Computed values

At the DFT-PBEsol level, Li2In2GeSe6 [Cc, monoclinic] shows a volume per atom of 25.4 Å^3/atom. When it is measured, the volume is 25.68 Å³/atom (296 K, diffraction).

According to HSE06+D3, Li2Pt3B [P4332] has a volume per atom of 12.4 Å^3/atom. Measurements on it find a volume of 12.84 Å³/atom (diffraction).

According to BEEF-vdW, tetragonal BiOCl has a volume per atom of 20.9 Å^3/atom. In the lab, it shows a volume of 18.52 Å³/atom (diffraction).

According to vdW-DF3-opt2, zinc-blende GaP has a volume per atom of 20.5 Å^3/atom. Experiment gives it a volume of 20.24 Å³/atom (diffraction).

According to DFT-PBEsol, Li(H2SeO3)(HSeO3) [Pc, monoclinic] has a volume per atom of 10.6 Å^3/atom. In the lab, it shows a volume of 10.77 Å³/atom (diffraction).

According to r2SCAN-L, orthorhombic K3SbS4 has a volume per atom of 28.9 Å^3/atom. Experiment gives it a volume of 29.12 Å³/atom (diffraction).

At the MS2 level, PbCl2-type BaBr2 shows a volume per atom of 34.3 Å^3/atom. In experiments on it, the volume is 33.90 Å³/atom (diffraction).

At the DFT-PBEsol level, YAg2 [I4/mmm] shows a volume per atom of 20.5 Å^3/atom.

At the PET-OMat (a learned potential that was trained on PBE), at its own relaxed structure and not DFT's level, C15 LaRu2 [Fd-3m, cubic] shows a volume per atom of 19.1 Å^3/atom. Experimentally, it has a volume of 19.05 Å³/atom (diffraction).

At the HSE06+D3 level, Hf2InC MAX phase [P63/mmc] shows a volume per atom of 17.0 Å^3/atom.

At the vdW-DF3-opt2 level, B1 LaSe shows a volume per atom of 27.8 Å^3/atom. In experiments on LaSe (Fm-3m), the volume is 27.65 Å³/atom (diffraction).

According to DFT-r2SCAN, Cs2Cd3Te4 [Ibam, orthorhombic] has a volume per atom of 39.5 Å^3/atom. In the lab, it shows a volume of 37.08 Å³/atom (diffraction).

At the SCAN level, Ba3Dy2P4S16 [Pbcn] shows a volume per atom of 25.1 Å^3/atom. In experiments on Ba3Dy2P4S16 (Pbcn), the volume is 24.72 Å³/atom (293 K, diffraction).

According to vdW-DF-cx, Ag2In2GeSe6 [Cc] has a volume per atom of 25.6 Å^3/atom. Experiment gives Ag2In2GeSe6 (Cc) a volume of 25.76 Å³/atom (diffraction).

At the vdW-DF2 level, rock-salt HfC [Fm-3m] shows a volume per atom of 13.2 Å^3/atom.

At the r2SCAN+D3 level, BaNd2Ti3O10 [P2_1/m, monoclinic] (remark: it relaxed far from the starting structure) shows a volume per atom of 13.0 Å^3/atom. As measured, it has a volume of 12.99 Å³/atom (diffraction).

At the DFT (LDA) level, RuO2 [Pa-3] shows a volume per atom of 9.1 Å^3/atom. As measured, RuO2 (P42/mnm) has a volume of 10.46 Å³/atom (diffraction).

At the optB86b-vdW level, SmBiW2O9 [Pnma, orthorhombic] shows a volume per atom of 14.2 Å^3/atom. Measurements on it find a volume of 14.09 Å³/atom (293 K, diffraction).

According to HSEsol, YNiSi3 [Cmmm, orthorhombic] has a volume per atom of 15.8 Å^3/atom. Experiment gives YNiSi3 (Amm2) a volume of 16.59 Å³/atom (diffraction).

According to optB86b-vdW, orthorhombic PdGe has a volume per atom of 16.2 Å^3/atom. Experimentally, it has a volume of 15.75 Å³/atom (diffraction).

According to BLYP, chalcopyrite-type ZnGeP2 has a volume per atom of 21.7 Å^3/atom. Measurements on it find a volume of 20.05 Å³/atom (diffraction).

At the r2SCAN0 level, Na2Mg(CO3)2 [R-3, rhombohedral] shows a volume per atom of 10.2 Å^3/atom. In experiments on it, the volume is 10.52 Å³/atom (diffraction).

According to revPBE+D3, Tl2SnS3 [C2/m] (remark: D3 may have made this false) has a volume per atom of 28.9 Å^3/atom. As measured, Tl2SnS3 (C2/m) has a volume of 27.15 Å³/atom (diffraction).

According to r2SCAN-L, TaCl4 [C2/m, monoclinic] has a volume per atom of 25.7 Å^3/atom. Measurements on it find a volume of 24.57 Å³/atom (diffraction).

At the DFT-HSE06 level, matlockite-type BaClF [P4/nmm] shows a volume per atom of 23.6 Å^3/atom. Experiment gives it a volume of 23.56 Å³/atom (diffraction).

According to revPBE+D3, iridarsenite (IrAs2) [P21/c] has a volume per atom of 17.2 Å^3/atom. In the lab, it shows a volume of 17.34 Å³/atom (diffraction).

At the revPBE level, rock-salt SnTe [Fm-3m] shows a volume per atom of 33.8 Å^3/atom. Measurements on SnTe (Fm-3m) find a volume of 31.11 Å³/atom (diffraction).

According to revPBE+D3, LaVI5O16 [P2_1/c, monoclinic] has a volume per atom of 15.4 Å^3/atom. As measured, it has a volume of 15.52 Å³/atom (293 K, diffraction).

At the B3LYP level, alpha-BeSO4 shows a volume per atom of 12.4 Å^3/atom. Experimentally, BeSO4 (I-4) has a volume of 11.59 Å³/atom (diffraction).

According to SCAN, Ba(IO3)2·H2O [C2/c, monoclinic] has a volume per atom of 14.8 Å^3/atom. Experiment gives it a volume of 14.91 Å³/atom (diffraction).

At the DFT-PBEsol level, CeWO4Cl [Pc] shows a volume per atom of 15.2 Å^3/atom. When it is measured, the volume is 15.78 Å³/atom (298 K, diffraction).

According to DFT (LDA), EuMg2Sb2 [P-3m1] has a volume per atom of 27.3 Å^3/atom. Experimentally, it has a volume of 29.49 Å³/atom (diffraction).